Computed values

- rock-salt rubidium fluoride in Fm-3m: SCAN calculated direct band gap 6.455 eV [experiment: band gap = 10.3 eV]
- barium zirconium tin oxide (Ba2ZrSnO6) in Fm-3m: HSE06 calculated direct band gap 5.413 eV [experiment: BaZr0.5Sn0.5O3 (alloy, Pm-3m): band gap = 4.2 eV (UV-vis diffuse reflectance at room temperature)]
- β-NaS in P63/mmc, -0.5% uniaxial strain along [0001]: GW (G0W0 from PBE) calculated direct band gap 2.894 eV
- ScLuO3 in P3m1: GW (G0W0 from PBE) (remark: doubtful) calculated direct band gap 4.450 eV
- GaAuS3 in C2/c: PBEsol calculated direct band gap 0.439 eV
- lithium tantalate (LiTaO3) in P4/mbm: PBE calculated direct band gap 2.861 eV [experiment: LiTaO3 (R3c): smallest direct gap = 4.9 eV (298 K)]
- gallium yttrium nitride (GaY3N4) in Pm: HSE06@PBE calculated direct band gap 2.162 eV
- BaPbHf2O6 in P4/mmm: HSE06 calculated direct band gap 4.862 eV
- SnGeSi2O8 in P3, 4 GPa: PBE calculated direct band gap 2.972 eV
- cesium silver fluoride (CsAgF2) in P4/mmm: PBE calculated direct band gap 1.874 eV
- lanthanum yttrium lutetium oxide (La2YLuO6) in Cm: RPBE calculated direct band gap 4.231 eV
- tin(II) iodide (SnI2), ultrathin sheet: PBE0@PBE calculated direct band gap 3.771 eV